DFT results

We ran PET-MAD-S 1.6 (machine-learned potential) on tetragonal ordered LaRuGe₀.₅Si₀.₅ in P4mm and found that its lowest q = 0 optical phonon frequency ν_opt (minus sign if imaginary) is 80.39 cm-1.
When trigonal La₄Sc₂O₉ in P3̄m1 is calculated with r2SCAN+D3(BJ)-ATM, the formation energy is -3.63 eV/atom.
We ran PET-OMat-S (machine-learned potential) on AgCuSb2 in Amm2 and found that its lowest q = 0 optical phonon frequency ν_opt (minus sign if imaginary) is 25.38 cm-1.
When B2 cobalt aluminide in Pm3̄m is calculated with r²SCAN (remark: without LO-TO splitting), the ω_max(Γ) is 348 cm-1.
When Na2ScAsS4 in P2/m is calculated with HSE06, the theoretical VBM–CBM gap is 2.16 eV.
When epsilon-indium monoselenide (+0.5% axial strain in the [112̄0] direction) is calculated with r2SCAN+D3(BJ), the lowest q = 0 optical phonon frequency ν_opt (minus sign if imaginary) is 17.42 cm-1.
We ran PET-OMat-S (machine-learned potential) on cubic Cu₃SbS₄ in P4̄3m (+2.4% axial strain in the [111] direction) and found that its volume is 20.0 A^3/atom. In experiments on unstrained Cu3SbS4 (I-42m), the volume is 19.55 Å³/atom (diffraction).
When rhombohedral Rb₂K₂BeAsP in R3m (-1% axial strain in the [112̄0] direction) is calculated with PBEsol, the lowest q = 0 optical phonon frequency ν_opt (minus sign if imaginary) is 38.73 cm-1.
When tetragonal ordered Mg₀.₅Cd₀.₅PtIn in P4̄m2 (+2% biaxial strain parallel to (001)) is calculated with HSE06, the mean density of states in a window of roughly ±0.2 eV centred on EF is 0.381 states/eV per atom and the average in-plane stress (tensile positive) is 1.821 GPa.
When L12 titanium trialuminide is calculated with PET-MAD-S 1.6 (machine-learned potential), the volume is 15.5 A^3/atom.
We ran LDA on tetragonal In₆As₅Sb in P4̄m2 and found that its volume is 28.7 A^3/atom.
We ran r²SCAN on trigonal In₂AlN₃ in P3m1 and found that its theoretical VBM–CBM gap is 0.69 eV.